Computed values

crystal & space group & case & functional & remark & result & experiment \\
\hline
bismuth monobromide (BiBr) & C2/m & in the unit cell of BiI & r2SCAN0 & - & calculated minimum vertical band gap 1.908 eV & - \\
CdSnGe2O7 & C2 & -2% uniaxial strain along [100] & LAK & - & calculated energy gap 2.83 eV & - \\
Cs2Mn3PbF12 & R-3m & - & PBE+U & - & total magnetic moment per atom 0.72 μB per atom & - \\
AuGaS2 & P-3m1 & - & DFT-LDA & doubtful: it includes the strain energy of another functional's geometry & heat of formation -0.17 eV per atom & - \\
MgMo4Al & C2/m & biaxial ε_∥ = -1.2%, (001) plane & PBE+SOC & - & calculated energy gap 0.00 eV & - \\
TiMoSe4 & P-6m2 & - & PBE+D3(BJ) & - & near-Fermi-level density of states (DOS, window half-width ≈ 0.2 eV) 0.227 states/eV per atom & - \\
InBNP & P-6m2 & - & PBE+D3 & - & heat of formation 0.36 eV per atom & - \\
SnLa2TiO6 & R-3 & - & DFT (PBE) & - & cell volume per atom 14.8 Å³/atom & - \\
MgY2Te4 & P-6m2 & biaxial ε_∥ = -1%, (0001) plane & MACE-MPA-0 (machine-learned potential) & - & energy difference ΔE with respect to the unstrained lattice 1.529 meV per atom; ⟨σ_∥⟩ (tension positive) -0.602 GPa & - \\
LaYNb2O8 & C2 & +3.38% shear, axes [001] and [010] & optB88-vdW & doubtful & effective mass of electrons 1.41 m_0 & - \\
GaIn3O6 & Cm & biaxial ε_∥ = +1.6%, (001) plane & DFT-LDA & doubtful & harmonic average of the effective mass of holes over crystal directions 1.536 m_0 & - \\
HfZr3O8 & P-4m2 & -4.5% biaxial strain in the (001) plane, other dimensions held & AM05 & - & harmonic average of the effective mass of holes over crystal directions 1.058 m_0 & - \\
TiCrC2 & R-3m & +1.5% biaxial strain in the (0001) plane & PET-OMat-S (machine-learned potential) & - & cell volume per atom 9.5 Å³/atom & - \\
zinc-blende indium arsenide & - & ε_[111] = -1%, uniaxial & r2SCAN meta-GGA & without LO-TO splitting & highest Γ-point phonon frequency 213 cm^-1 & unstrained InAs (zinc blende, F-43m): highest zone-centre phonon 217.3 cm⁻¹ (300 K, Raman) \\
niobium arsenide (NbAs) & I41md & - & MACE-MPA-0 (machine-learned potential) & - & stiffness matrix element C44 93.50 GPa & - \\
WReS2Se2 & P3m1 & - & optB88-vdW & - & near-Fermi-level density of states (DOS, window half-width ≈ 0.2 eV) 0.497 states/eV per atom & - \\
fcc iridium & - & - & revTPSS & - & K_0 392 GPa & bulk modulus 371 GPa (fcc, 298 K, annealed) \\
HfZrTi2O8 & Pm & ε_[010] = +3%, uniaxial & DFT (PBEsol) & - & energy difference ΔE with respect to the unstrained lattice 4.707 meV per atom; axial stress under uniaxial loading (tensile positive) 4.951 GPa & - \\
In2GaAlO6 & R3 & ε_[0001] = +2.25%, uniaxial & DFT (PBE) & - & cell volume per atom 11.4 Å³/atom & - \\
hafnium trisulfide (HfS3) & - & 2D sheet, both in-plane lattice constants changed by +0.8% & DFT (PBEsol) & - & IP 5.93 eV & - \\
PbGeSTe & R3m & - & PET-OMat-S (machine-learned potential) & without LO-TO splitting & highest Γ-point phonon frequency 191 cm^-1 & - \\
Ir4GeSi3 & R3 & in the unit cell of Co4GeSi3 & DFT (PBEsol) & - & near-Fermi-level density of states (DOS, window half-width ≈ 0.2 eV) 0.070 states/eV per atom & - \\
MoWSe4 & P-3m1 & - & PET-OMat-S (machine-learned potential) & doubtful: it includes the strain energy of another functional's geometry & heat of formation -0.59 eV per atom & - \\
RhAl & P-6m2 & - & revPBE & without LO-TO splitting & highest Γ-point phonon frequency 348 cm^-1 & - \\